Calculated properties

Calculations on trigonal ordered ZnS$_{0.5}$Se$_{0.5}$ (#156) (-1.6% biaxial strain in the (0001) plane) with r2SCAN yield an electron effective mass of 0.17 m₀. With PBEsol, we obtain for tetragonal ordered Sn$_{0.5}$Ge$_{0.5}$S$_2$ (#82) (+1.6% uniaxial strain along [100]) an electron effective mass of 0.35 m₀. Calculations on ferroelectric sodium nitrite (+1.6% uniaxial strain along [010]) with LDA yield an electron effective mass of 2.46 m₀. Calculations on Ga2GeSiO7 (Cm) with r2SCAN+D3(BJ)-ATM yield an electron effective mass of 0.35 m₀. Calculations on orthorhombic KLaZr$_2$O$_6$ (#25) with PBE yield an electron effective mass of 0.83 m₀. With PBEsol, we obtain for orthorhombic MgTiGeO$_5$ (#38) (+1.2% biaxial strain in the (010) plane) an electron effective mass of 1.01 m₀. In the lab, SrTiO3 (Pm-3m) shows an electron mass of 1.5 mₑ (a cyclotron mass, at a low temperature, by quantum oscillations, on electron-doped single crystals). With GLLB-SC, we obtain for cubic SrTiO3 (Pm-3m) an electron effective mass of 0.74 m₀. With PBE, we obtain for monoclinic ordered Ge$_{0.4}$Si$_{0.6}$O$_2$ (#5) (remark: doubtful: it relaxed to a cell whose proportions differ from the given one's by over 8%) an electron effective mass of 0.66 m₀. With PW91, we obtain for tetragonal Na$_4$BaS$_2$Br$_2$ (#123) an electron effective mass of 0.34 m₀. With revPBE, we obtain for orthorhombic ordered Sc$_{0.75}$In$_{0.25}$N (#65) an electron effective mass of 0.31 m₀. Calculations on trigonal ordered W$_{0.5}$Mo$_{0.5}$Se$_2$ (#164) (at 6 GPa) with PBEsol yield an electron effective mass of 0.44 m₀. Calculations on a 2D form of ordered W$_{0.5}$Mo$_{0.5}$Te$_2$ (+6% uniaxial strain along a shortest lattice vector) with vdW-DF-cx yield an electron effective mass of 0.38 m₀. With r2SCAN, we obtain for Ba3HfTi2O9 (Cmm2) an electron effective mass of 0.71 m₀. In the lab, unstrained SiC (4H, P63mc) shows an electron mass of 0.36 m_e (300 K). With PBE, we obtain for 4H-silicon carbide (#186) (+3% uniaxial strain along [0001]) an electron effective mass of 0.35 m₀. Calculations on BiTiBaNaO6 (F-43m, no. 216) with revPBE yield an electron effective mass of 0.34 m₀. Calculations on elpasolite CLYC with GLLB-SC yield an electron effective mass of 1.39 m₀.